First-principles data

[DFT (PBE)] Hg₃IS in Pm3̄m (remark: doubtful): average volume per atom = 31.5 Å^3/atom
[DFT (PBEsol)] SbSn in P4/mmm: average volume per atom = 28.3 Å^3/atom [expt.: SbSn (Fm-3m): volume 28.79 Å³/atom (diffraction)]
[DFT (r2SCAN)] Ti2SnSiO8 in I-4m2: average volume per atom = 10.8 Å^3/atom
[DFT (r2SCAN)] LuO₃Y in P3m1: average volume per atom = 13.2 Å^3/atom
[DFT (PBEsol)] As₂CuP₂Pd₅ in Fmm2: average volume per atom = 17.4 Å^3/atom
[SevenNet-0 (machine-learned potential)] BaO₆SrTi₂ in I4mm: average volume per atom = 13.0 Å^3/atom
[DFT (r2SCAN)] Ge₂Si₂TiZr in C2: average volume per atom = 16.2 Å^3/atom
[DFT (r2SCAN)] ordered Hf₁.₅Zr₀.₅Ga in Fmm2: average volume per atom = 19.7 Å^3/atom
[DFT (PBEsol)] GeSiSn in C2/m: average volume per atom = 25.3 Å^3/atom
[PET-OMAD-S (machine-learned potential)] Na₂S₃Zn₂ in P2₁/c: average volume per atom = 21.1 Å^3/atom
[PET-OMat-S (machine-learned potential)] SnSiO4 in Cmmm: average volume per atom = 10.2 Å^3/atom
[revPBE] AsB₂N in P3m1: average volume per atom = 10.0 Å^3/atom
[DFT (PBE)] TaV in P2₁/m: average volume per atom = 16.0 Å^3/atom
[DFT (PBEsol)] Al3GaO6 in Cm: average volume per atom = 9.8 Å^3/atom
[DFT (PBE)] cubic perovskite BaO₃Ti: average volume per atom = 13.2 Å^3/atom [expt.: volume 12.86 Å³/atom (diffraction)]
[SevenNet-0+D3(BJ) (machine-learned potential)] In2TeSe in P3m1: average volume per atom = 32.4 Å^3/atom
[rigid-ion Morse (force field)] cubic O₃SrTi: average volume per atom = 12.1 Å^3/atom [expt.: volume 11.91 Å³/atom (diffraction)]
[DFT (PBE)] CuMgO₂ in I4₁/amd: average volume per atom = 9.8 Å^3/atom
[PET-OMAD-S+D3(BJ) (machine-learned potential)] AgAsK₂ in Cmcm: average volume per atom = 26.6 Å^3/atom [expt.: AgAsK2 (C2221): volume 29.86 Å³/atom (diffraction)]
[SevenNet-0 (machine-learned potential)] InN₄Y₃ in Pm3̄m: average volume per atom = 14.4 Å^3/atom
[DFT (LDA)] HfSe₂Te₂Ti in P2/m: average volume per atom = 24.3 Å^3/atom
[DFT (r2SCAN)] Mo₃N₄Ta in P3̄m1: average volume per atom = 10.2 Å^3/atom
[DFT (PBE)] WMoSb2 in P-6m2: average volume per atom = 20.0 Å^3/atom
[PET-OMAD-S+D3(BJ) (machine-learned potential)] Cu₂S₂Se₂SnZn in P1: average volume per atom = 20.2 Å^3/atom